Calculated properties

1. triclinic C13H10O5 [P-1, #2]: r²SCAN+rVV10 heat of formation -0.29 eV atom⁻¹
2. tetragonal HgFeAsO [P4/nmm, #129]: r²SCAN heat of formation -0.35 eV atom⁻¹
3. monoclinic Co3Na5F14 [P21/c, #14]: r²SCAN+U heat of formation -2.58 eV atom⁻¹
4. monoclinic CeLaRb2Te4 [P2/m, #10]: r²SCAN+rVV10 heat of formation -1.70 eV atom⁻¹
5. alpha-Gd2NCl3: r²SCAN heat of formation -2.42 eV atom⁻¹
6. Hf3IrAu2Al3 [P-62m]: r²SCAN heat of formation -0.81 eV atom⁻¹
7. orthorhombic Co6Mn5Cr [Immm, #71]: r²SCAN heat of formation -0.09 eV atom⁻¹
8. orthorhombic H5BNCl [Cmc21, #36]: r²SCAN+rVV10 heat of formation -0.55 eV atom⁻¹
9. monoclinic CuTlKBr4 [P21/m, #11]: r²SCAN+rVV10 heat of formation -0.99 eV atom⁻¹
10. CoNiZn2 [P4/mmm]: r²SCAN heat of formation -0.09 eV atom⁻¹
11. cubic Y3LiS4 [Pm-3m, #221]: r²SCAN heat of formation -2.23 eV atom⁻¹
12. Pt4Cu3Zn [I4/mmm]: r²SCAN heat of formation -0.29 eV atom⁻¹
13. orthorhombic Pd3Ta2S8 [Pbam, #55]: r²SCAN heat of formation -0.83 eV atom⁻¹
14. Ti11Ni4 [P42/mnm]: r²SCAN heat of formation -0.22 eV atom⁻¹
15. ScMnPd2 [P4/mmm]: r²SCAN heat of formation -0.71 eV atom⁻¹
16. low-temperature Al11Mn4: r²SCAN heat of formation -0.22 eV atom⁻¹ [measured: formation enthalpy = -318.1 kJ/mol]